Crystal, Space group, System, Functional, Remark, Result, expt.
NbW₈ intermetallic, I4/mmm, under biaxial strain of -1.5% in the (001) plane, DFT-PBEsol, -, computed Eg 0.00 eV, -
yttrium indium bismuth telluride (YIn₂BiTe₄), P2/m, -, PET-OMat-S (machine-learned potential), without LO-TO splitting, top zone-centre optical mode 151 1/cm, -
Hf3Te2Se, R32, -, optPBE-vdW, -, V/N 22.6 Å³ per atom, -
Ga₂NiCo₂RhFe₂, P-4m2, -, DFT-PBEsol, -, heat of formation -0.24 eV/atom, -
C₁₀F₈, P2₁/c, -, rVV10, -, frequency of the lowest Γ-point optical mode (negative values denote imaginary frequencies) 20.25 1/cm, -
Gd₂Zn₂In intermetallic, P4/mbm, -, HSE12s, -, net spin moment 3.07 μB per atom, -
Zr2Sn3S6Se4, P3m1, -, PET-OMat-S+D3(BJ) (machine-learned potential), -, heat of formation -0.89 eV/atom, -
tin telluride (Sn₃Te₄), R-3m, -, rVV10, -, density of states within about 0.2 eV of the Fermi energy 0.344 states/eV per atom, -
AlIn₃N₃Sb, P3m1, -, HSEsol, -, computed Eg 0.00 eV, -
cadmium scandium tin oxide (CdSc₂SnO₆), R3, "ε_[0001] = -1%, uniaxial", WC, -, computed Eg^dir 2.676 eV, -
low cristobalite (silicon dioxide), -, -, rigid-ion Morse (force field), -, V/N 13.3 Å³ per atom, "volume = 14.36 Å³/atom (301 K, diffraction)"
Ta₄Te₇S, Pm, under biaxial strain of +3% in the (001) plane, r2SCAN+D3(BJ), -, computed Eg 0.00 eV, -
YTiPt6, P4/mmm, -, DFT-HSE06, without LO-TO splitting, top zone-centre optical mode 235 1/cm, -
Ru3Ni3GeSi5, P4mm, -, PET-OMat-S (machine-learned potential), -, C44 87.49 GPa; Poisson's ratio (Voigt–Reuss–Hill average) 0.348, -
MgZrPd2, I4mm, -, r2SCAN-L, -, density of states within about 0.4 eV of the Fermi energy 0.675 states/eV per atom, -
Y₃Ni₂MnAl₃ intermetallic, P-62m, "(0001) in-plane biaxial strain of -2.25%, no out-of-plane cell relaxation", DFT-PBEsol, -, density of states within about 0.2 eV of the Fermi energy 0.746 states/eV per atom; DOS spin polarization near EF 8.96 %; maximum local spin moment 2.442 μ_B; total energy per atom referenced to zero strain 12.15 meV/atom; mean in-plane normal stress in the tension-positive convention -4.925 GPa, -
Rh₂VAl intermetallic, Fm-3m, -, DFT-PBEsol, -, net spin moment 0.40 μB per atom, -
Ca₄N₂Se, Cmcm, -, PET-OMat-S (machine-learned potential), -, V/N 20.1 Å³ per atom, -
SnPtO4, Cmmm, "+1.5% biaxial strain in the (100) plane, other dimensions held", SevenNet-l3i5 (machine-learned potential), -, total energy per atom referenced to zero strain 8.373 meV/atom; mean in-plane normal stress in the tension-positive convention 7.104 GPa, -
indium tin chromium chloride (InSnCrCl₆), P3, "+1.5% shear, axes [1-100] and [11-20]", r2SCAN+rVV10, doubtful, CBM effective mass 1.63 m_e, -
yttrium cobalt fluoride (YCoF₆), R-3, -, RPA@r2SCAN, -, heat of formation -3.12 eV/atom, -
Ca2Zn4AlGa3, C222, on the lattice of Ca2Zn4AlSn3, DFT-r2SCAN, -, density of states within about 0.2 eV of the Fermi energy 0.380 states/eV per atom, -
C₆H₁₄Cl₂N₂O₂Zn, P-1, -, rVV10, -, computed Eg^dir 4.120 eV, -
Cd₃Se₂S, Pm, -, mTASK, -, computed Eg 2.38 eV, -